HISS run on dialuminum triselenide in #109 finished: theoretical widest gap near the Fermi level = 3.912 eV, theoretical gap between filled and empty levels = 3.912 eV [lab value: Al2Se3 (wurtzite, P63mc): band gap 3.1 eV (298 K)]
HSE run on reidite (ZrSiO4) in I41/a, Cr substituting for Si, 1 in 8 finished: theoretical widest gap near the Fermi level = 3.546 eV, theoretical gap between filled and empty levels = 3.546 eV, net spin moment of the cell = 2 μB, largest spin moment on one atom = 1.645 μB [lab value: undoped ZrSiO4 (body-centred tetragonal, I41/amd): band gap 6.5 eV (approximate experimental value)]
rMS-RPBEl run on Li8PtO6 in #148, O-site N (NO), dopant: N, 16.7% (remark: doubtful) finished: theoretical widest gap near the Fermi level = 1.539 eV
BEEF-vdW run on Bi2OS2 in #72, Bi-site Sb (SbBi), site fraction 1/12 finished: theoretical widest gap near the Fermi level = 1.637 eV, theoretical gap between filled and empty levels = 1.637 eV [lab value: Bi2OS2 (P4/nmm): optical gap 0.99 eV (from a Tauc plot that assumes a direct transition, at an unstated temperature, by diffuse reflectance, on a powder)]
HSE run on LiInSi2O6 in C2/c, Zn substituting for In, 1 in 4 finished: theoretical widest gap near the Fermi level = 4.942 eV, theoretical gap between filled and empty levels = 0.758 eV, net spin moment of the cell = 1 μB, largest spin moment on one atom = 0.334 μB
r²SCAN run on BeCu2SnS4 in I-42m finished: theoretical widest gap near the Fermi level = 0.340 eV, theoretical gap between filled and empty levels = 0.340 eV
HSE run on SrP3 in #12, P-site Sn (SnP) (site 2 of 4), site fraction 1/24 finished: theoretical widest gap near the Fermi level = 0.553 eV, theoretical gap between filled and empty levels = 0.000 eV
HSE run on Ga5Al3Sb8 in Cmm2, neutral Al-on-Sb antisite (next to 2 Al and 2 Ga), 32-atom cell finished: theoretical widest gap near the Fermi level = 0.618 eV, theoretical gap between filled and empty levels = 0.000 eV
vdW-DF-C09 run on LiNbCoAl in #216, Nb-site Ta (TaNb), site fraction 1/16 finished: theoretical widest gap near the Fermi level = 0.455 eV, theoretical gap between filled and empty levels = 0.455 eV
HSE run on Cd8SeTe7 in #156, Te-site Bi (BiTe) (site 1 of 7), site fraction 1/21 finished: theoretical widest gap near the Fermi level = 0.783 eV, theoretical gap between filled and empty levels = 0.000 eV
DD-r²SCANH run on sodalite-type zinc monoxide finished: theoretical widest gap near the Fermi level = 3.421 eV, theoretical gap between filled and empty levels = 3.421 eV [lab value: ZnO (P63mc): band gap 3.24 eV (powder, diffuse reflectance)]
HISS run on ScInN2 in #26 finished: theoretical widest gap near the Fermi level = 3.405 eV, theoretical gap between filled and empty levels = 3.405 eV
r²SCAN run on FeAlF6 in #163, neutral missing Fe atom (VFe), 48-atom host supercell (remark: doubtful) finished: theoretical widest gap near the Fermi level = 1.864 eV, theoretical gap between filled and empty levels = 0.959 eV
DFT-LDA run on GeS2 in I-42d finished: theoretical widest gap near the Fermi level = 2.481 eV, theoretical gap between filled and empty levels = 2.481 eV [lab value: GeS2 (amorphous): optical gap 3.07 eV (298 K, Tauc gap)]
DD-RSH-CAM run on manganese(II) carbodiimide in #166 finished: theoretical widest gap near the Fermi level = 4.354 eV, theoretical gap between filled and empty levels = 4.354 eV, largest spin moment on one atom = 4.626 μB [lab value: band gap 3.4 eV (powder, 295 K, N K-edge X-ray emission and absorption)]
HISS run on K7NbAs4 in #31, K-site Ca (CaK) (3-fold site), site fraction 1/14 finished: theoretical widest gap near the Fermi level = 0.875 eV, theoretical gap between filled and empty levels = 0.824 eV, net spin moment of the cell = 1 μB, largest spin moment on one atom = 0.079 μB [lab value: undoped K7NbAs4 (Pmn21): band gap 1.8 eV]
DFT-LDA run on WMo2Se2Te4 in #156 finished: theoretical widest gap near the Fermi level = 0.566 eV, theoretical gap between filled and empty levels = 0.566 eV
r²SCAN run on Na2UF6 in #147 finished: theoretical widest gap near the Fermi level = 3.681 eV, theoretical gap between filled and empty levels = 1.098 eV
HSE run on pyrochlore scandium pyrosilicate in #227, Sc-site La (LaSc), site fraction 1/8 finished: theoretical widest gap near the Fermi level = 5.756 eV, theoretical gap between filled and empty levels = 5.756 eV
HSE run on SnGe2Si13 in #8, neutral Ge-on-Si antisite defect (GeSi) (site 3 of 9), 32-atom host supercell finished: theoretical widest gap near the Fermi level = 0.719 eV, theoretical gap between filled and empty levels = 0.719 eV
CAM-B3LYP run on InGaBAs3 in #44 finished: theoretical widest gap near the Fermi level = 3.174 eV, theoretical gap between filled and empty levels = 3.174 eV
HSE run on LaAgSeTe in #166 finished: theoretical widest gap near the Fermi level = 2.197 eV, theoretical gap between filled and empty levels = 2.197 eV
GGA-PBEsol run on hafnon (hafnium(IV) silicate) finished: theoretical widest gap near the Fermi level = 5.372 eV, theoretical gap between filled and empty levels = 5.372 eV [lab value: HfSiO4 (amorphous): band gap 6.0 eV]
DFT-LDA run on wurtzite magnesium selenide in #186, Se-site Bi (BiSe), site fraction 1/36 finished: theoretical widest gap near the Fermi level = 1.265 eV, theoretical gap between filled and empty levels = 0.000 eV [lab value: undoped MgSe (zinc blende, F-43m): band gap 4.05 eV (300 K)]
DD-r²SCANH run on Zn2SnGeAs4 in #82, Sn-site Pb (PbSn), site fraction 1/5 finished: theoretical widest gap near the Fermi level = 0.757 eV, theoretical gap between filled and empty levels = 0.757 eV
PBE0 run on K2H6PbO6 in R-3 finished: theoretical widest gap near the Fermi level = 4.611 eV, theoretical gap between filled and empty levels = 4.611 eV
HSE run on alamosite (lead(II) metasilicate), neutral O interstitial (O(i)), 60-atom host supercell finished: theoretical widest gap near the Fermi level = 4.240 eV, theoretical gap between filled and empty levels = 4.240 eV
HSE run on MgZn7S5Se3 in #156, S-site Te (TeS) (site 5 of 5), site fraction 1/15 finished: theoretical widest gap near the Fermi level = 2.763 eV, theoretical gap between filled and empty levels = 2.763 eV
HSE run on MgCdTe2 in #26 finished: theoretical widest gap near the Fermi level = 2.357 eV, theoretical gap between filled and empty levels = 2.357 eV
DD-r²SCANH run on Rb4KI5 in #71 finished: theoretical widest gap near the Fermi level = 6.564 eV, theoretical gap between filled and empty levels = 6.564 eV
HSE run on RhBiS in #198, Bi-site Sb (SbBi), site fraction 1/8 finished: theoretical widest gap near the Fermi level = 0.970 eV, theoretical gap between filled and empty levels = 0.970 eV
HSE run on Ba2InO3Br in #129, neutral missing O atom (VO) (next to 2 In), 28-atom host supercell finished: theoretical widest gap near the Fermi level = 1.562 eV, theoretical gap between filled and empty levels = 1.562 eV